With BLYP, we obtain for NiRuSi4 (space group P4/mmm) (remark: doubtful: it includes the strain energy of another functional's geometry) a mixing enthalpy with respect to Fm3̄m NiSi₂ and Fm3̄m RuSi₂ of -50.08 meV per atom.

Calculations on LiOsO₃ (space group R3̄c, No. 167) with PBEsol yield a density of states within about 0.2 eV of the Fermi energy of 0.534 states/eV per atom.

With MACE-MPA-0 (machine-learned potential), we obtain for the (110) surface of thortveitite-type Cd₂V₂O₇ (d_slab = 11.1 Å) a surface energy of 0.29 J m-2.

Calculations on S substituting for Br in Cd2Cl3Br (space group P3m1) (1 in 4) with r²SCAN+D3(BJ) (remark: doubtful: it includes the strain energy of another functional's geometry) yield a substitution energy of 2.66 eV.

With PBE, we obtain for sulfur-site nitrogen (NS) in Mg₂SSe (space group I4̄m2, No. 119) (1 of 8 replaced) (remark: doubtful) a M_tot per cell of 0.257 μB and a highest spin magnetic moment among all atomic sites of 0.092 μB.

With PBE, we obtain for AlCu (space group P4/mmm, No. 123) a ρλ along the c-axis of 6.528 10⁻¹⁶ Ω m².

Calculations on a neutral silicon-on-germanium antisite (SiGe) in Sn₂SiGeC₄ (space group P4̄m2, No. 115) (supercell of 32 atoms) with HSE06@PBE yield a theoretical largest energy gap near the Fermi level of 2.004 eV and a theoretical HOMO-LUMO energy gap ΔEHL of 2.004 eV.

Calculations on arsenic-site silicon (SiAs) (site 1 of 3) in B₄As₃Sb (space group Cm, No. 8) (16.7% Si doping) with PBEsol yield a theoretical largest energy gap near the Fermi level of 0.616 eV and a theoretical HOMO-LUMO energy gap ΔEHL of 0.000 eV.

Calculations on a neutral Ga-on-Al antisite (site 2 of 3) in Al3GaO6 (space group R3) (40-atom cell) with HSE06 yield a theoretical largest energy gap near the Fermi level of 6.630 eV and a theoretical HOMO-LUMO energy gap ΔEHL of 6.630 eV. In the lab, Al3GaO6 (alloy, R-3c) shows a band gap of 7.88 eV (film, XPS energy-loss onset).

Calculations on TiO₂ (space group Pnma, No. 62) with Buckingham (force field) yield an atomic volume of 17.1 Å^3/atom. When TiO2 (P42/mnm) is measured, the volume is 10.41 Å³/atom (diffraction).

Calculations on the (010) surface of BiSbSeTe2 (space group Cm) (6.4 Å film) with WC (remark: doubtful: it includes the strain energy of another functional's geometry) yield a surface energy of 0.48 J m-2.

Calculations on In₆Te₃Se₂S (space group P3m1, No. 156) with PBE+D3(BJ) yield an E_f of -0.37 eV/atom.

Calculations on the (112̄0) surface of η-Hf₃N₂ (d_slab = 11.2 Å) with rev-vdW-DF2 yield a density of states within about 0.2 eV of the Fermi energy of 0.446 states/eV per atom.

With PBEsol, we obtain for GeSnO₄ (space group Pmmm, No. 47) a D_calc of 6.487 g/cm^3, a mean nearest-neighbour distance of 1.953 angstrom, a length of lattice vector a of 3.060 angstrom, a b of 6.513 angstrom, a cell length c of 6.559 angstrom and a mean separation ⟨d⟩ between tin and its 6 closest neighbors of 2.026 angstrom.

With PET-MAD-S 1.6 (machine-learned potential), we obtain for In₂AlP₂Sb (space group P3̄m1, No. 164) an incompressibility of 71 GPa.

Calculations on Bi substituting for Cd in Cs4CdAsP (space group R3m) (1 in 4) with PET-OMat-S (machine-learned potential) yield a substitution energy of 0.66 eV.

Calculations on an ultrathin sheet of 1T-SnSe₂ (1L) with LDA yield a directional harmonic mean hole mass ⟨1/mh*⟩⁻¹ of 0.327 m₀.

Calculations on the (001) surface of WGeSi (space group Cmcm, No. 63) (d_slab = 11.6 Å) with PBEsol (remark: doubtful: it includes the strain energy of another functional's geometry) yield a surface energy of 2.22 J m-2.

Calculations on the (001) surface of Al (space group Fm3̄m, No. 225) (d_slab = 4.0 Å) with EAM (force field) yield a surface energy of 1.00 J m-2. Measurements on Al (Fm-3m) find a mean surface energy of 1.12 J/m².

With PBE, we obtain for hafnium-site aluminum (AlHf) (site 1 of 2) in HfSeS (space group P3m1, No. 156) (1 of 8 replaced) a theoretical HOMO-LUMO energy gap ΔEHL of 0.000 eV.

Calculations on a neutral vacancy on the germanium sublattice (VGe) (site 5 of 8) in SnSi₇Ge₈ (space group Pm, No. 6) (32-site supercell, all Δμ = 0 relative to the elemental phases) with PBE yield a ΔEf of 2.28 eV.

Calculations on the (112̄0) surface of HgZn₄S₅ (space group R3m, No. 160) (d_slab = 5.8 Å) with PBEsol+D3(BJ) yield an E_vac − E_VBM of 5.97 eV.

Calculations on the (112̄0) surface of InTiAs₂ (space group P3m1, No. 156) (d_slab = 8.4 Å) with PBEsol yield an electron work function of 4.75 eV.

With PBEsol, we obtain for a (112̄0)-cut slab of AlBN₂ (~8 Å thick ({110} of the parent cubic lattice), outermost Al replaced by Sb) an E_vac − E_VBM of 5.16 eV.